DFT results

crystal & symmetry & case & measured & functional & remark & result \\
\hline
Mg2LuZn4 & I4/mmm & - & - & DFT-PBEsol & - & lowest optical phonon at the zone centre (negative if imaginary) 44.74 cm⁻¹ \\
LaRu2P2 & Fmmm & - & LaRu2P2 (phase not stated): band gap 0 eV (a metal, no gap) & HSE12s & - & calculated band gap 0.00 eV \\
MnTe2 & P-3m1 & on the lattice of VTe2 & unstrained MnTe2 (Pa-3): highest zone-centre phonon 183 cm⁻¹ (single crystal, polarised Raman scattering) & r²SCAN+rVV10 & without LO-TO splitting & top optical phonon 247 cm⁻¹ \\
KSrP & F-43m & - & - & vdW-DF2 & - & mean electron mass 0.22 electron masses \\